At the r2SCAN+D4 level, CPNCl2 (P21, no. 4) shows an atomic volume of 23.8 Å^3/atom.
According to r2SCAN+U, vanadium(II) fluoride (Pbcn, no. 60) has an atomic volume of 12.3 Å^3/atom. When VF2 (P42/mnm) is measured, the volume is 12.44 Å³/atom (diffraction).
At the r2SCAN meta-GGA level, MnRuP (P4/nmm, no. 129) shows an atomic volume of 14.6 Å^3/atom.
According to r2SCAN meta-GGA, Rb3Mn4Fe2Sb6 (C2/m, no. 12) has an atomic volume of 29.3 Å^3/atom.
At the r2SCANh level, LiBO2 (Pc) shows an atomic volume of 8.8 Å^3/atom. In the lab, LiBO2 (P21/c) shows a volume of 9.26 Å³/atom (diffraction).
At the HSE06+D3 level, Cu2PdI4 (P-1) (no spin) shows an atomic volume of 27.8 Å^3/atom.
According to DFT (PBE), layered perovskite potassium tetrafluorozincate has an atomic volume of 16.2 Å^3/atom. Measurements on K2ZnF4 (I4/mmm) find a volume of 15.42 Å³/atom (diffraction).
According to DFT (PBE), Rb3BO3 (P21/m) (no spin) has an atomic volume of 21.2 Å^3/atom.
At the DFT (PBE) level, TbPtSi (Pnma, no. 62) shows an atomic volume of 19.0 Å^3/atom. Experiment gives it a volume of 18.48 Å³/atom (diffraction).
According to DFT (PBE), alpha-Na3Hg has an atomic volume of 31.4 Å^3/atom.
According to DFT (PBE), V6Pd (Cmmm) has an atomic volume of 14.1 Å^3/atom.
At the r2SCAN meta-GGA level, Ir3BeB2 (P63/mmc, no. 194) shows an atomic volume of 10.7 Å^3/atom.
According to HSE06 hybrid DFT, RbBe2F5 (P321) has an atomic volume of 15.2 Å^3/atom. Experimentally, RbBe2F5 (P1) has a volume of 14.31 Å³/atom (diffraction).
At the r2SCAN+rVV10 level, K4Li3As7Te7O42 (P312, no. 149) shows an atomic volume of 12.9 Å^3/atom.
According to r2SCAN meta-GGA, bct protactinium (ISPIN = 1) has an atomic volume of 24.5 Å^3/atom. Measurements on Pa (I4/mmm) find a volume of 24.94 Å³/atom (diffraction).
At the HSEsol level, Li2AuP (Cmcm, no. 63) shows an atomic volume of 16.3 Å^3/atom.